{"formula": "trigonal ordered Cd₀.₂₅Zn₀.₇₅S", "sg": "P3m1, #156", "case": "uniaxial strain ε = +2.4% along [1-100]", "xc": "HSE06@PBE", "calculated minimum vertical band gap [eV]": 2.619, "measured": "Cd0.25Zn0.75S (alloy, P63mc): band gap 3.2 eV (film, optical absorption)"}
{"formula": "M'-yttrium tantalate", "xc": "DFT-PBEsol", "calculated minimum vertical band gap [eV]": 4.379, "measured": "YTaO4 (C2/c): band gap 5.0 eV (transmittance)"}
{"formula": "cubic ordered In₀.₇₅Ga₀.₂₅P", "sg": "P-43m, #215", "xc": "DFT-PBEsol", "calculated minimum vertical band gap [eV]": 0.770, "measured": "In0.75Ga0.25P (P63mc): band gap 1.6 eV (nanostructure, 10 K, photoluminescence assigned to band-to-band emission)"}
{"formula": "GaAlAs2", "sg": "P3m1", "xc": "HSE06@PBE", "calculated minimum vertical band gap [eV]": 1.280}
{"formula": "WMoS2Se2", "sg": "P-6m2", "case": "+1% uniaxial strain along [1-100]", "xc": "PBE+D3(BJ)", "calculated minimum vertical band gap [eV]": 1.099, "measured": "WMoS2Se2 (alloy, P63/mmc): optical gap 1.74 eV (nanostructure, UV-Vis absorbance)"}
{"formula": "monoclinic LaYTa₂O₈", "sg": "C2, #5", "case": "biaxially strained by -0.75% in the (001) plane", "xc": "DFT-PBE", "calculated minimum vertical band gap [eV]": 4.212}
{"formula": "tetragonal ordered CuGa₀.₅Al₀.₅S₂", "sg": "I-4, #82", "xc": "DFT (LDA)", "calculated minimum vertical band gap [eV]": 1.025}
{"formula": "zinc-blende ZnS", "sg": "F-43m", "case": "-1.5% biaxial strain in the (001) plane", "xc": "GW (G₀W₀@PBE)", "calculated minimum vertical band gap [eV]": 3.172, "measured": "unstrained ZnS (cubic, F-43m): band gap 3.8 eV (single crystal)"}
{"formula": "orthorhombic bismuth sulfobromide (BiSBr)", "sg": "Pnma, #62", "case": "cell parameters taken from BiSCl", "xc": "PBE0@PBE", "calculated minimum vertical band gap [eV]": 3.375, "measured": "BiSBr (Pnma): smallest direct gap 2.03 eV (film, photothermal deflection spectroscopy)"}
{"formula": "tetragonal trisodium phosphate (Na₃PO₄)", "sg": "I-42m, #121", "xc": "DFT (LDA)", "calculated minimum vertical band gap [eV]": 4.181}
{"formula": "cubic PtSnS", "sg": "P2₁3, #198", "case": "under +2.25% shear between [110] and [001]", "xc": "DFT (LDA)", "calculated minimum vertical band gap [eV]": 0.920}
{"formula": "α-lithium nitride", "case": "biaxially strained by +1% in the (0001) plane", "xc": "hybrid DFT (HSE06)", "calculated minimum vertical band gap [eV]": 2.163}
{"formula": "cubic ordered TlMg₀.₅Zn₀.₅H₃", "sg": "Fm-3m, #225", "xc": "DFT-PBE", "calculated minimum vertical band gap [eV]": 0.981}
{"formula": "wurtzite beryllium sulfide", "case": "pressurized to 20 GPa", "xc": "HSE06@PBE", "calculated minimum vertical band gap [eV]": 6.289}
{"formula": "trigonal ordered Cd₀.₅Hg₀.₅S₀.₅Se₀.₅", "sg": "P3m1, #156", "xc": "PBE+D3", "calculated minimum vertical band gap [eV]": 0.208}
{"formula": "wurtzite indium arsenide", "case": "biaxially strained by -3% in the (0001) plane", "xc": "B3PW91", "calculated minimum vertical band gap [eV]": 0.543, "measured": "InAs (wurtzite, P63mc): band gap 0.48 eV (nanostructure, 10 K, polarized photocurrent spectroscopy)"}